First-principles data

Crystal; Symmetry; System; Theory; Remark; Result; observed
BeZnS2; P-4m2, tetragonal; -; DFT (PBEsol); -; electron effective mass m* 0.40 mₑ; -
Pt2Al3; P-3m1; +1.5% biaxial strain in the (0001) plane; DFT (PBEsol); -; "unit-cell edge length a 4.270 angstrom; c 5.131 angstrom; crystallographic density Dx 9.654 g/cm³; mean distance to the closest neighbouring atom 2.512 angstrom; minimum distance from Al to its nearest neighbors 2.489 angstrom; longest center-to-vertex distance in the Al coordination polyhedron 3.057 angstrom"; "unstrained Pt2Al3 (Ni2Al3 type, P-3m1): a = 4.207, c = 5.173 Å (powder XRD with LaB6 standard); unstrained Pt2Al3 (phase not stated): density = 9.862 g/cm³ (phase stable below 1794 K, X-ray)"
TiWRuIr; P4mm, tetragonal; -; MACE-MPA-0 (machine-learned potential); -; minimum optical phonon frequency ω_min at the Γ point (imaginary modes negative) 71.27 cm-1; -
AlBN2; P3m1, trigonal; -; GLLB-SC; -; hole conductivity effective mass (directional harmonic mean) 0.831 mₑ; -
LaIn2; P6_3/mmc, hexagonal; -; PW91; -; density of states N(E) averaged over approximately EF ± 0.2 eV 0.679 states/eV per atom; -
LaB6; Pm-3m, cubic; -; DFT (PBEsol); -; room-temperature resistivity 6.9 micro-ohm cm; resistivity = 15 μΩ cm (simple cubic, CsCl-type, 293 K)
moissanite-6H (SiC); -; uniaxial strain ∥ [0001]: +3%; PBE+D3(BJ); -; electron effective mass m* 0.67 mₑ; unstrained SiC (6H, P63mc): electron mass = 0.69 m_e
Pb2CdTe3; P-3m1, trigonal; -; PET-OMat-S (machine-learned potential); -; E_form -0.37 eV atom⁻¹; -
rock-salt SnSb; Fm-3m, cubic; -; DFT (PBE); without LO-TO splitting; maximum zone-center phonon frequency (no LO-TO splitting) 73 cm-1; -
A7 Sb; -; -; vdW-DF-cx; -; computed bandgap energy 0.00 eV; Sb (amorphous): band gap = 0.1 eV
CdZnSSe; R3m, rhombohedral; -; DFT (PBEsol); -; V/N 23.5 A^3/atom; -
hexagonal La2O3; P-3m1, trigonal; [11-20] axis strained by +1%, remaining dimensions unchanged; HSE06@PBE; -; computed bandgap energy 5.70 eV; unstrained La2O3 (P-3m1): band gap = 6.0 eV
TaNbN2; P4/mmm; -; DFT (r2SCAN); doubtful; average Fermi velocity 8.608 10⁵ m/s; -
NaScS2; R-3m, rhombohedral; -; DFT (PBEsol); without LO-TO splitting; maximum zone-center phonon frequency (no LO-TO splitting) 340 cm-1; -
rutile-type OsO2; -; -; DFT (PBE); doubtful: it includes the strain energy of another functional's geometry; E_form -0.93 eV atom⁻¹; formation enthalpy = -70.4 kcal/mol (298 K)
TiNbC; P3m1, trigonal; -; DFT (PBEsol); -; "density of states N(E) averaged over approximately EF ± 0.2 eV 0.967 states/eV per atom; average Fermi velocity 2.630 10⁵ m/s; directionally averaged bare plasma frequency 4.198 eV; Drude ħω_p (ab-plane component) 4.303 eV; ħω_p,c 3.982 eV; orientation-averaged ρλ product 8.529 10⁻¹⁶ Ω m²"; -
Na2LiY3S6; C2/m, monoclinic; -; DFT (PBEsol); -; "polycrystalline P-wave velocity 5.253 km s⁻¹; shear sound speed (polycrystalline) 3.094 km s⁻¹; Debye temperature ΘD from the average sound velocity 368.1 K"; -
MgGeN2; P3m1; -0.75% biaxial strain in the (0001) plane; DFT (PBEsol); -; (0001) out-of-plane strain 0.362 %; -
TiTaAg2; P-6m2, hexagonal; -; DFT (r2SCAN); doubtful: the average over energy may be far from the value at the Fermi level itself, and can even change the other way; density of states N(E) averaged over approximately EF ± 0.2 eV 0.950 states/eV per atom; -
ZrTaGe2; R-3m, rhombohedral; -; DFT (PBEsol); -; room-temperature resistivity 46.0 micro-ohm cm; -
cubic perovskite CsCaF3; -; -; DFT (PBE); -; bulk modulus 47 GPa; bulk modulus = 50.9 GPa (from measured elastic constants)
fergusonite LaNbO4; C2/c, monoclinic; -; DFT (PBEsol); -; V/N 13.5 A^3/atom; volume = 13.85 Å³/atom (diffraction)
niningerite (MgS); -; at 5 GPa; DFT (PBE); -; electron effective mass m* 0.34 mₑ; -
NaCaAs; P4/nmm, tetragonal; -; PET-OMAD-S+D3(BJ) (machine-learned potential); without LO-TO splitting; maximum zone-center phonon frequency (no LO-TO splitting) 254 cm-1; -